C6H8FeN10O2S2 (C2/c): theory against experiment

Volume: calculated: r²SCAN+rVV10 11.97 Å³/atom | expt.: 12.50 Å³/atom (173 K, diffraction)